Computed values

* Zr$_{2}$CN in P6$_{3}$/mmc: PBEsol mean atomic volume 12 Å³/atom
* Bi$_{2}$O$_{2}$ICl$_{2}$ in P$\bar{1}$: r²SCAN+rVV10 mean atomic volume 24 Å³/atom
* ordered BaLaHg$_{0.5}$Zn$_{0.5}$Tl in P$\bar{4}$m2: r2SCAN mean atomic volume 33 Å³/atom
* SrSb$_{2}$Te$_{4}$ in R$\bar{3}$m: r²SCAN+rVV10 mean atomic volume 34 Å³/atom
* Li3Zn2Sn4 in P63/mmc: r2SCAN mean atomic volume 23 Å³/atom [measured: volume = 21.82 Å³/atom (293 K, diffraction)]
* CaPd$_{3}$O$_{4}$ in Pm$\bar{3}$n: r2SCAN mean atomic volume 12 Å³/atom [measured: volume = 11.86 Å³/atom (diffraction)]
* Pb$_{4}$O$_{7}$ in Fd$\bar{3}$m: r2SCAN mean atomic volume 15 Å³/atom
* Sc2Se3 in Fddd: r2SCAN mean atomic volume 24 Å³/atom
* HP-bismuth oxide: r2SCAN mean atomic volume 16 Å³/atom [measured: Bi2O3 (P-421c): volume = 16.88 Å³/atom (diffraction)]
* ZnGaAlSiN$_{4}$ in Pc: r²SCAN+rVV10 mean atomic volume 11 Å³/atom
* Cs$_{3}$Al$_{3}$OSe$_{5}$ in P$\bar{1}$: r2SCAN mean atomic volume 33 Å³/atom
* LaTaO$_{4}$ (lanthanum tantalate) in P2$_{1}$/c: r2SCAN mean atomic volume 14 Å³/atom [measured: LaTaO4 (Cmc21): volume = 13.72 Å³/atom (diffraction)]
* orthorhombic zinc germanium nitride in Pna2$_{1}$: r2SCAN mean atomic volume 11 Å³/atom [measured: volume = 11.40 Å³/atom (diffraction)]
* Y$_{3}$Cu$_{8}$MgO$_{16}$ in P1: r²SCAN+U mean atomic volume 11 Å³/atom
* Ti$_{2}$NbMo$_{3}$Ga$_{2}$ in C2: r2SCAN mean atomic volume 16 Å³/atom
* YFe$_{3}$CoSb$_{12}$ in R$\bar{3}$: r2SCAN mean atomic volume 22 Å³/atom